First-principles data

HfVO₄ (hafnium vanadium oxide) in P2₁ by DFT (LDA) (remark: doubtful) => mean atomic volume 11 Å³ per atom
CaAu₅ intermetallic in F4̄3m by vdW-DF => density of states N(E) averaged over approximately E_F ± 0.2 eV 0.311 states/eV per atom
CaFe₂As₂ (calcium iron arsenide) in I4/mmm, fixed CaPd₂As₂ cell by DFT-PBEsol => product of resistivity and electron mean free path, averaged over directions 16.43 10⁻¹⁶ Ω m², product of resistivity and electron mean free path in the ab plane 13.20 10⁻¹⁶ Ω m², ρλ product along [001] 32.14 10⁻¹⁶ Ω m²
Ca₂BiTaO₆ (calcium bismuth tantalum oxide) in I4/m by DFT-PBEsol => a 5.763 Å, c lattice constant 8.415 Å, crystal density 6.726 g cm⁻³, mean nearest-neighbour (NN) spacing 2.109 Å
Pb₃Si₅C₄ in P3m1, fixed Sn₃Si₅C₄ cell by DFT-PBEsol => density of states N(E) averaged over approximately E_F ± 0.4 eV 0.203 states/eV per atom
MgB2H8 in P42nm by optB86b-vdW => CBM effective mass 0.62 m_0
ordered MgSn₀.₅Ge₀.₅N₂ in Pc, (100)-plane biaxial strain: +1.5%, cell clamped out of plane by mBJ => CBM effective mass 0.28 m_0
CrB₄ (chromium boride) in Immm, (010)-plane biaxial strain: +3% by DFT-PBEsol => density of states N(E) averaged over approximately E_F ± 0.2 eV 0.121 states/eV per atom, E_strain 30.21 meV per atom, ⟨σ_∥⟩ (tension positive) 21.52 GPa
CrNbS₄ (chromium niobium sulfide) in Cmmm by DFT (LDA) => density of states N(E) averaged over approximately E_F ± 0.2 eV 0.562 states/eV per atom, spin polarization near E_F 16.12 %, maximum atom-resolved spin moment 1.761 Bohr magnetons
ordered CdSe₀.₇₅Te₀.₂₅ in P3m1, (0001)-plane biaxial strain: -2.4% by bond-order (force field) => E_strain 9.086 meV per atom, ⟨σ_∥⟩ (tension positive) -2.180 GPa
fcc Hf by DFT-r2SCAN => K_0 104 GPa; vs expt.: Hf (P63/mmc): bulk modulus = 109 GPa
TiSiO₄ in Pmc2₁ by rigid-ion Morse (force field) (remark: without LO-TO splitting) => highest-frequency Γ mode without LO–TO splitting 1065 1/cm
MoRu₂Al intermetallic in Fm3̄m by optB88-vdW => density of states N(E) averaged over approximately E_F ± 0.2 eV 0.980 states/eV per atom, mean Fermi velocity ⟨v_F⟩ 2.370 10⁵ m/s, Voigt–Reuss–Hill shear modulus 74.67 GPa, VRH-averaged elastic modulus E 203.3 GPa, elastic stiffness constant C11 307.0 GPa, elastic stiffness constant C12 212.7 GPa
Ta₂NbN₃ (tantalum niobium nitride) in P6̄2c by DFT-r2SCAN => density of states N(E) averaged over approximately E_F ± 0.4 eV 0.099 states/eV per atom
ordered ZnSnP₁.₅As₀.₅ in C2, (010)-plane biaxial strain: +2% by GLLB-SC => hole effective mass (harmonic mean over directions) 0.148 m_0
Al₅InAsSb₅ in Cm, fixed InGa₅AsSb₅ cell by DFT-PBE => hole effective mass (harmonic mean over directions) 0.129 m_0
ordered NaTa₀.₅Nb₀.₅O₃ in R3 by GW (G₀W₀@PBE) => theoretical E_g 4.2 eV
Mg₂Pd intermetallic in P6₂22 by DFT-PBEsol => theoretical E_g 0.0 eV
ordered Cd₀.₅Hg₀.₅Br₂ in P4̄m2, (001)-plane biaxial strain: +2% by PET-MAD-S 1.6+D3(BJ) (machine-learned potential) => mean atomic volume 33 Å³ per atom
CuAu-ordered AlGaAs2 in P-4m2, -3% biaxial strain in the (110) plane by DFT-PBE => lowest optical-branch frequency at the BZ center (negative for an imaginary mode) 80.01 1/cm
GeTi₃O₈ in P312, uniaxial strain ε = -1.5% along [0001] by rigid-ion Morse (force field) (remark: doubtful; without LO-TO splitting) => highest-frequency Γ mode without LO–TO splitting 1026 1/cm
Be₂SnSe₆O, sheet by HSE06@PBE => valence band maximum below the vacuum level 6.5 eV
In2GaAl3N6 in Cm, -1.5% biaxial strain in the (001) plane by DFT-PBEsol => E_strain 5.554 meV per atom, ⟨σ_∥⟩ (tension positive) -4.849 GPa
CoAu₂Ag intermetallic in C2/m, uniaxial strain ε = +1.6% along [100] by EAM (force field) => mean atomic volume 16 Å³ per atom
WMoS4, sheet by LAK (remark: doubtful: it includes the strain energy of another functional's geometry) => E_f -0.9 eV atom⁻¹
ordered Zr₀.₂₅Ti₀.₇₅Si in Pm, at 2 gigapascals by MS2 => density of states N(E) averaged over approximately E_F ± 0.2 eV 0.275 states/eV per atom
diamond cubic Sn, at 3 gigapascals by DFT-PBE => mean atomic volume 34 Å³ per atom; vs expt.: Sn (Fd-3m) at ambient pressure: volume = 34.19 Å³/atom (diffraction)
Pd in Fm3̄m, at 2.5 gigapascals by revPBE => theoretical E_g 0.0 eV; vs expt.: Pd (Fm-3m) at ambient pressure: band gap = 0 eV (a metal, no gap)
fergusonite YNbO4 in C2/c by DFT-PBEsol => total (electronic + ionic) dielectric constant 21
ω-Zr in P6/mmm by DFT-PBE => mean atomic volume 23 Å³ per atom; vs expt.: Zr (Im-3m): volume = 23.72 Å³/atom (diffraction)
ordered In₀.₂₅Ga₀.₇₅P in Amm2, fixed InGa₃As₄ cell by PBEsol0 => theoretical E_g 1.5 eV
ordered Si₀.₅Sn₀.₅ in C2/c by RPBE => E_f 0.1 eV atom⁻¹